Formula & Symmetry & System & experimental value & Functional & V/N [Å3/atom] \\
\hline
rock-salt gallium monophosphide & Fm$\bar{3}$m & - & GaP (F-43m): volume = 20.24 Å³/atom (diffraction) & PBEsol & 16.8 \\
WRu$_{2}$ & Fd$\bar{3}$m & - & - & r²SCAN & 14.6 \\
Na3As-type trisodium antimonide & - & under biaxial strain of +1.6% in the (0001) plane & unstrained Na3Sb (P63/mmc): volume = 29.48 Å³/atom (diffraction) & PET-OMAD-S (machine-learned potential) & 29.8 \\
antifluorite dirubidium telluride & Fm$\bar{3}$m & - & - & r²SCAN & 52.2 \\